First-principles data

monoclinic MgSiO3 (Cm), at 10 GPa by HSE06@PBE -> computed minimum direct band gap 4.136 eV; vs measured: MgSiO3 (enstatite, Pbca) at ambient pressure: band gap = 8.8 eV (300 K, normal-incidence specular reflectance)
orthorhombic Y2GaIn2As (Amm2) by PET-MAD-S 1.6 (machine-learned potential) (remark: without LO-TO splitting) -> ω_max(Γ) 174 cm⁻¹
GeSiO4 (F-43m) by PW91 -> conduction-band effective mass 0.57 m_e
monoclinic Al2GeSiO7 (Cm) by LDA -> V/N 10.2 Å^3/atom
GaAlP2 (P-4m2) by LDA (VWN) (remark: doubtful) -> conduction-band effective mass 0.40 m_e
tetragonal YSc2N3 (I4/mmm), +0.8% biaxial strain in the (001) plane by BLYP -> energy difference ΔE with respect to the unstrained lattice 1.613 meV/atom, ⟨σ∥⟩ (tension positive) 2.661 GPa
HfPbSiGeO8 (Imm2) by WC (remark: doubtful: it includes the strain energy of another functional's geometry) -> formation energy -2.08 eV/atom
orthorhombic GeSe2 (Fdd2), +0.75% biaxial strain in the (001) plane by PBE -> lattice constant a 11.85 Å, length of lattice vector b 24.33 Å, lattice parameter c 8.463 Å, D_calc 3.768 g cm⁻³, average nearest-neighbour interatomic distance 2.398 Å, distance from germanium to the closest atom in its first coordination shell 2.396 Å; vs measured: unstrained GeSe2 (orthorhombic): density = 4.345 g/cm³
trigonal MnNbP2 (P-3m1), at 4.5 GPa by LDA+SOC -> electronic density of states near the Fermi level (within about 0.2 eV) 0.605 states/eV per atom, maximum site-projected spin moment 1.694 μ_B
cubic CoAl (Pm-3m), on the lattice of IrAl by MACE-MPA-0 (machine-learned potential) -> Hill-averaged shear modulus GH 64.30 GPa, isotropic Young's modulus in the Voigt–Reuss–Hill (VRH) scheme 148.2 GPa, stiffness matrix element C11 135.7 GPa, stiffness matrix element C12 38.69 GPa, stiffness matrix element C44 77.64 GPa, Poisson's ratio (Voigt–Reuss–Hill average) 0.152; vs measured: unstrained CoAl (B2, Pm-3m): Young's modulus = 294 GPa
Re3S4Se2, sheet by revPBE -> computed bandgap 0.00 eV
PtNi3Ge2Si2 (Pm), -1% uniaxial strain along [010] by LDA -> computed bandgap 0.00 eV
monoclinic NiMnV2O7 (C2) by PW91 -> net magnetization 0.63 Bohr magnetons per atom
KGeAsCl2 (P-6m2), at 1.5 GPa by LAK -> V/N 28.0 Å^3/atom
WMo3S12, 2D sheet by PBEsol -> average nearest-neighbour interatomic distance 2.243 Å, thickness d from the bottommost to the topmost atom 7.363 Å, lattice constant a 4.464 Å, length of lattice vector b 9.224 Å, avg. 1NN shell distance (S site) 2.325 Å
tetragonal BiVO3 (P4mm) by PBEsol -> V/N 12.1 Å^3/atom
cubic NiCo2Se4 (Fd-3m), on the lattice of NiCo2S4 by PBEsol -> electronic density of states near the Fermi level (within about 0.4 eV) 0.328 states/eV per atom
rhombohedral AgPd2Sn (R3m) by PBE -> electronic density of states near the Fermi level (within about 0.2 eV) 0.340 states/eV per atom
2H-WSe2 (P63/mmc), -4.5% biaxial strain in the (0001) plane by GW (G₀W₀@PBE) -> computed minimum direct band gap 1.793 eV; vs measured: unstrained WSe2 (2H, P63/mmc): smallest direct gap = 1.73 eV
MgZn2O3 (P63mc) by HSE06@PBE -> computed bandgap 3.18 eV; vs measured: MgZn2O3 (alloy, P63mc): band gap = 3.99 eV (film, optical transmission)
Sn2ZnO3, sheet by PBE (remark: without LO-TO splitting) -> ω_max(Γ) 526 cm⁻¹
tetragonal In2PAs (P-4m2), -1% biaxial strain in the (110) plane by PW91 -> computed bandgap 0.00 eV
monoclinic TiSn3Se8 (P2/m) by vdW-DF2 (remark: doubtful: it relaxed to a cell whose proportions differ from the given one's by over 8%) -> V/N 28.6 Å^3/atom
orthorhombic Y3NiB4 (Immm) by PBE -> formation energy -0.20 eV/atom